Calculated properties

compound, symmetry, system, functional, remark, top zone-centre optical mode [cm⁻¹], observed
zinc-blende GaSb, F-43m, -, PET-OMAD-S+D3(BJ) (machine-learned potential), without LO-TO splitting, 225, "highest zone-centre phonon = 225.6 cm⁻¹ (zinc blende, Raman scattering)"
Zn2STe, P3m1, -2.25% biaxial strain in the (11-20) plane, PET-OMat-S (machine-learned potential), without LO-TO splitting, 292, -
Pb₂TiRuO₆, P4/mmm, -, SevenNet-0 (machine-learned potential), without LO-TO splitting, 667, -
iron monosulfide, -, ultrathin sheet, SevenNet-0 (machine-learned potential), without LO-TO splitting, 395, -
indium monophosphide, -, -3% axial strain along [110] at fixed cross-section, DFT-PBE, without LO-TO splitting, 296, "InP (F-43m): highest zone-centre phonon = 304 cm⁻¹ (at room temperature, by Raman scattering, on a single crystal)"
Ge3Sb4, P63/m, -, DFT-r2SCAN, without LO-TO splitting, 222, -
Fe3SbO7, R3m, -, CHGNet 0.3.0 (machine-learned potential), without LO-TO splitting, 712, -
B2 iron monoaluminide, -, uniaxial [001] strain of +2%, DFT-PBEsol, without LO-TO splitting, 359, -
TiWNb5Ru7, Amm2, -, PET-OMat-S (machine-learned potential), without LO-TO splitting, 256, -
zirconium(IV) silicate, F4̄3m, -, DFT-PBE, without LO-TO splitting, 1032, "ZrSiO4 (zircon, tetragonal, I41/amd): highest zone-centre phonon = 1008 cm⁻¹ (Raman spectroscopy)"
MgZnO2, R-3m, "-4.5% biaxial strain in the (0001) plane, other dimensions held", DFT-PBEsol, without LO-TO splitting, 602, -
ReMoO₆, P42₁2, -, MACE-MPA-0 (machine-learned potential), without LO-TO splitting, 977, -
InGa₂Sb₃, I4̄m2, +2.4% (100) biaxial strain, PET-OMAD-S+D3(BJ) (machine-learned potential), without LO-TO splitting, 210, -
In₂PAs, P4̄m2, at 2 gigapascals, DFT-PBE, without LO-TO splitting, 296, -
NaInPI, R3m, -, PET-OMat-S (machine-learned potential), without LO-TO splitting, 262, -
AlTaCl₈, P2, -, PET-OMat-S+D3(BJ) (machine-learned potential), without LO-TO splitting, 554, -